DFT results

When Pb4HgSTe4 [R3m] is calculated with DFT (PBEsol), the ρ is 8.583 g cm⁻³, the mean NN distance is 3.084 angstrom, the length of lattice vector a is 4.428 angstrom, the lattice constant c is 53.73 angstrom and the average distance from the Hg site to its 6 nearest neighbors is 3.038 angstrom.

We ran MACE-MPA-0 (machine-learned potential) on Ruddlesden-Popper Sr2TiO4 and found that its average volume per atom is 14.0 Å^3/atom. As measured, it has a volume of 13.58 Å³/atom (diffraction).

When Ti2InAl [P4/mmm] is calculated with WC, the average volume per atom is 17.3 Å^3/atom.

We ran r²SCAN+D3(BJ) on InTe [R3m] (-3% biaxial strain in the (0001) plane) (remark: without LO-TO splitting) and found that its ω_max(Γ) is 215 cm-1.

When Na2TaBiO6 [R3] is calculated with HSE06 hybrid DFT, the ρ is 7.176 g cm⁻³, the mean NN distance is 2.057 angstrom, the length of lattice vector a is 5.562 angstrom, the lattice constant c is 13.78 angstrom and the average distance from the Na site to its 3 nearest neighbors is 2.343 angstrom.

When SrSi [Pnma] is calculated with OFR2, the average volume per atom is 27.0 Å^3/atom. In experiments on SrSi (Cmcm), the volume is 27.64 Å³/atom (diffraction).

When FrRb3Br4 [Cmmm] is calculated with B1WC, the theoretical lowest direct band-gap energy E_dir is 5.310 eV.

We ran MACE-MPA-0 (machine-learned potential) on Ni9CdIn2 [P-3m1] and found that its average volume per atom is 13.1 Å^3/atom.